Calculated properties

According to HSE06, BaSr2Tl3S3Cl3 (#8) has a calculated band gap of 3.4 eV.
At the r²SCAN+rVV10 level, Mn3Mg2STe4 (#160) (remark: not the ground state) shows a calculated band gap of 0.8 eV.
At the DD-r²SCANH level, NaLiCdTiO4 (#82) shows a calculated band gap of 5.9 eV.
According to LDA, YSc2AlN4 (#166) (P = 9 GPa) has a calculated band gap of 0.0 eV.
At the HSE06+D3(BJ) level, Sc2GeS4 (#166) (in the Sc2GeSe4 lattice) shows a calculated band gap of 0.0 eV.
At the HSE06 level, GaAl2Ge (#160) shows a calculated band gap of 0.0 eV.
According to HISS, Pt2RhCu3 (#123) has a calculated band gap of 0.0 eV.
According to PBEsol, MgSc2Pd3 (#123) (P = 5 GPa) has a calculated band gap of 0.0 eV.
According to r²SCAN, KBiO2 (C2/c) has a calculated band gap of 2.1 eV.
At the vdW-DF3-opt2 level, Li3SbSe4 (#121) shows a calculated band gap of 1.3 eV.
At the HSE06 level, CsHF (C2/m) (at 4.5 GPa) shows a calculated band gap of 7.4 eV.
When Mg0.5Zn0.5O (alloy) is measured, the band gap is 4.5 eV (film, metastable solid solution). At the HSE06 level, ordered Mg0.5Zn0.5O (#160) ((10-10)-plane biaxial strain: +1.2%) shows a calculated band gap of 3.2 eV.
At the r²SCAN level, Rb2NaIrO6 (#225) shows a calculated band gap of 0.5 eV.
In experiments on unstrained RhPdO2 (R-3m), the band gap is 0 eV (metallic, no gap). At the HSE06 level, RhPdO2 delafossite (under uniaxial strain of -2% in the [11-20] direction) shows a calculated band gap of 0.0 eV.
Experiment gives unstrained LiInTe2 (chalcopyrite, I-42d) a band gap of 1.46 eV. At the r²SCAN level, LiInTe2 (#164) (under uniaxial strain of +1.5% in the [11-20] direction) shows a calculated band gap of 0.5 eV.
According to r²SCAN0, ordered In0.5Ga0.5VO4 (#12) has a calculated band gap of 5.8 eV.
According to LDA, ordered Cd0.5Hg0.25Zn0.25S (#115) has a calculated band gap of 0.6 eV.
In the lab, SrIn2O4 (tunnel structure, Pnma) shows a band gap of 3.6 eV. According to r²SCAN0, SrIn2O4 (#11) has a calculated band gap of 4.7 eV.
At the r²SCANh level, Al2B3P4As (#160) shows a calculated band gap of 1.2 eV.
At the WC level, MoRu2Cu (P4/mmm) shows a calculated band gap of 0.0 eV.
At the r²SCAN+D3(BJ)-ATM level, LiLa2TaS4O2 (#1) shows a calculated band gap of 1.9 eV.
Experiment gives SnNb2O6 (C2/c) a band gap of 2.4 eV. According to DD-RSH-CAM, foordite SnNb2O6 has a calculated band gap of 2.8 eV.
According to SOGGA, PdPt3S4 (C2/m) has a calculated band gap of 0.0 eV.
At the r²SCAN level, Zn3Se2Te (#25) shows a calculated band gap of 1.4 eV.